InTi2 (Cmcm); MS-PBEl; density of states within about 0.2 eV of the Fermi level 0.882 states/eV per atom
AlPdZr (P6_3/mmc); HSE06; density of states within about 0.2 eV of the Fermi level 0.348 states/eV per atom
Mo2TaZr (Fm-3m), cell parameters taken from ZrTaNb2; HSE06; density of states within about 0.2 eV of the Fermi level 1.166 states/eV per atom; mean Fermi velocity 5.290 10⁵ m/s
YAu2 (I4/mmm), on the lattice of HfAu2; LDA (VWN); density of states within about 0.2 eV of the Fermi level 0.330 states/eV per atom; mean Fermi velocity 6.971 10⁵ m/s
SnInCu2Ag2 (I4mm); HSE06; density of states within about 0.2 eV of the Fermi level 0.327 states/eV per atom
Ba2N2Br (C2/c); PBEsol; density of states within about 0.2 eV of the Fermi level 0.448 states/eV per atom; shear modulus (Hill average) 21.13 GPa; Young's modulus (Hill average) 54.09 GPa; Poisson's ratio (Hill average) 0.280; longitudinal speed of sound in a polycrystal 3.605 km/s; transverse speed of sound in a polycrystal 1.994 km/s
TaW2Mo (Imm2); LDA; density of states within about 0.2 eV of the Fermi level 0.383 states/eV per atom; mean Fermi velocity 8.057 10⁵ m/s
titanium digermanide (TiGe2) (P6_222); r²SCAN; density of states within about 0.2 eV of the Fermi level 0.431 states/eV per atom
Cd5Sr (P6/mmm); LDA; density of states within about 0.2 eV of the Fermi level 0.389 states/eV per atom
Sn2Ni5Pt (I4/mmm); LAK (remark: doubtful: the average over energy may be far from the value at the Fermi level itself, and can even change the other way); density of states within about 0.2 eV of the Fermi level 0.585 states/eV per atom
RuRh3 (Pm-3m); HISS; density of states within about 0.2 eV of the Fermi level 0.779 states/eV per atom; mean Fermi velocity 7.057 10⁵ m/s
Cu3Ti (Fm-3m); r²SCAN; density of states within about 0.2 eV of the Fermi level 0.700 states/eV per atom; mean Fermi velocity 3.513 10⁵ m/s
dimanganese arsenide (Mn2As) (P4/nmm); TASK; density of states within about 0.2 eV of the Fermi level 0.588 states/eV per atom; spin polarisation near the Fermi level -40.65 %; largest spin moment on one atom 4.199 μB; vs lab value: ordered moment 3.7 μB (tetragonal, powder, for Mn, Mn(I) site, neutron diffraction)
ZnSrLiF6 (P312); PBEsol; density of states within about 0.2 eV of the Fermi level 1.046 states/eV per atom
Ca3PdAs4 (Immm); SCAN (remark: doubtful); density of states within about 0.2 eV of the Fermi level 0.265 states/eV per atom
Cd2Al4Ca3 (P-62m); LDA (remark: doubtful); density of states within about 0.2 eV of the Fermi level 0.459 states/eV per atom
InZnTi4O2 (P-6m2), +1.2% biaxial strain parallel to (10-10); r²SCAN; density of states within about 0.2 eV of the Fermi level 0.683 states/eV per atom; energy relative to the unstrained cell 3.296 meV/atom; mean in-plane stress, positive in tension 3.203 GPa
La3MgO (Pm-3m); HSE06 (remark: doubtful); density of states within about 0.2 eV of the Fermi level 0.621 states/eV per atom
InB4N4P (R3m); r²SCAN; density of states within about 0.2 eV of the Fermi level 0.116 states/eV per atom
CoMgGe (P4/nmm), +1.5% biaxial strain parallel to (001); LDA; density of states within about 0.2 eV of the Fermi level 0.718 states/eV per atom; energy relative to the unstrained cell 3.865 meV/atom; mean in-plane stress, positive in tension 2.568 GPa
CoIrV (P6_3/mmc); SG4; density of states within about 0.2 eV of the Fermi level 0.713 states/eV per atom; shear modulus (Hill average) 160.6 GPa; Young's modulus (Hill average) 410.0 GPa; elastic constant C11 541.7 GPa; elastic constant C12 219.0 GPa; elastic constant C13 158.8 GPa
Y3Ge2 (R-3m); LDA (VWN); density of states within about 0.2 eV of the Fermi level 1.226 states/eV per atom
MgSrBa (F-43m), cell parameters taken from BaSrIn; HISS; density of states within about 0.2 eV of the Fermi level 1.379 states/eV per atom; mean Fermi velocity 2.978 10⁵ m/s
AlLaSi (P-6m2); PBEsol; density of states within about 0.2 eV of the Fermi level 0.204 states/eV per atom
hexagonal Mn3Sn (P63/mmc); PBEsol+SOC; density of states within about 0.2 eV of the Fermi level 0.855 states/eV per atom; largest spin moment on one atom 3.201 μB; largest orbital moment on one atom, in size 0.010 μB; vs lab value: ordered moment 3 μB (hexagonal, AB-stacked breathing kagome, for Mn, neutron diffraction)
PbMo3 (Pm-3n), cell parameters taken from Mo3Sn; SG4; density of states within about 0.2 eV of the Fermi level 0.619 states/eV per atom
GaInCa6O2 (Fm-3m); r²SCAN; density of states within about 0.2 eV of the Fermi level 0.669 states/eV per atom
ScRhPdCu (Pmmm); LDA; density of states within about 0.2 eV of the Fermi level 0.557 states/eV per atom; mean Fermi velocity 4.094 10⁵ m/s
Nb3Pd2 (I4/mmm); PBEsol; density of states within about 0.2 eV of the Fermi level 0.744 states/eV per atom
Sc2Te (I4/mmm), +3% equibiaxial strain in (001), other strain components zero; BEEF-vdW; density of states within about 0.2 eV of the Fermi level 1.150 states/eV per atom; energy relative to the unstrained cell 17.56 meV/atom; mean in-plane stress, positive in tension 3.824 GPa
rhombohedral BaBiO3 (R-3); LDA; density of states within about 0.2 eV of the Fermi level 0.070 states/eV per atom
vanadium(II) oxide (VO) (P4/nmm), +1.5% shear deformation between [100] and [001]; PBEsol; density of states within about 0.2 eV of the Fermi level 0.717 states/eV per atom; mean Fermi velocity 3.533 10⁵ m/s; energy relative to the unstrained cell 0.100 meV/atom; shear stress 0.282 GPa